Calculated properties

We ran DFT-HSE06 on NaFeClBr3 [#1] and found that its theoretical bandgap energy is 3.29 eV.
We ran PET-OMAD-S (machine-learned potential) on AlAgF6 [#148] (uniaxial [0001] strain of -1%) and found that its strain energy is 0.199 meV atom⁻¹ and its axial stress under uniaxial loading (tensile positive) is -0.525 GPa.
When MoAu3Te4 [#215] is calculated with MACE-MPA-0 (machine-learned potential) (remark: without LO-TO splitting), the highest-frequency Γ mode without LO–TO splitting is 162 cm-1.
When BeHg4Se3S2 [#44] (under 1 GPa pressure) is calculated with DFT-PBEsol, the volume per atom is 24.4 Å^3/atom.
We ran DFT-r2SCAN on A15 V3Au (uniaxial [110] strain of -2%) and found that its volume per atom is 14.1 Å^3/atom. In experiments on unstrained V3Au (Pm-3m), the volume is 15.57 Å³/atom (diffraction).
We ran DFT-HSE06 on Sr2YScAg4Zn4 [#12] (shear strain of +1.12% between the [001] and [010] directions) and found that its theoretical bandgap energy is 0.00 eV.
We ran BEEF-vdW on fluorite-type PtAl2 [Fm-3m] (-1% uniaxial strain along [111]) and found that its theoretical bandgap energy is 0.00 eV. In experiments on unstrained PtAl2 (Fm-3m), the band gap is 0 eV (a metal, no gap).
We ran DFT-r2SCAN on HgZn6Se7 [#160] and found that its direction-averaged hole mass mh (harmonic mean) is 0.365 m₀.